First-principles data

HfSi2N4 (I-42d); PBE; density: 6.470 g/cm³; mean distance to the nearest neighbour: 1.802 Å; lattice constant a: 7.143 Å; lattice constant c: 5.849 Å; mean distance from the Hf site to its 4 nearest neighbours: 2.127 Å
LiLaMo2O8 (I-4); MACE-MPA-0 (machine-learned potential); volume: 14.0 Å³/atom
tritungsten carbide (Pnma), biaxial ε_∥ = -2.4%, (010) plane; MACE-MPA-0 (machine-learned potential); volume: 13.0 Å³/atom
InGaO3 (R-3), biaxial ε_∥ = -1.6%, (0001) plane; MACE-MPA-0 (machine-learned potential); volume: 11.3 Å³/atom; vs expt.: unstrained InGaO3 (P63/mmc): volume 11.42 Å³/atom (diffraction)
Pb2SnSeTe2 (Imm2), biaxial ε_∥ = -0.8%, (010) plane; r2SCAN; energy relative to the unstrained cell: 1.322 meV/atom; mean in-plane stress, positive in tension: -0.772 GPa
Sc2Nb2CN3 (R-3m), biaxial ε_∥ = -3%, (0001) plane; PBEsol; strain normal to the (0001) plane: 2.115 %
In3Al3Sb3PAs2 (Cm); PBE; volume: 29.2 Å³/atom
cadmium metal (P6/mmm); PBE; density of states within about 0.2 eV of the Fermi level: 0.390 states/eV per atom
Al2AsSb (R3m); PBE; mean electron mass: 0.10 m_e
Fe2CoCu (P2/m), biaxial ε_∥ = +1.2%, (001) plane; LDA (VWN); net moment: 1.65 μB/atom
CoCu2 (I4/mmm); PET-OMat-S (machine-learned potential); lowest optical phonon at the zone centre (negative if imaginary): 146.1 cm⁻¹
TiV2NbO8 (Cmm2); PBEsol; density of states within about 0.4 eV of the Fermi level: 0.386 states/eV per atom; spin polarisation near the Fermi level: 82.35 %; largest spin moment on one atom: 1.056 μB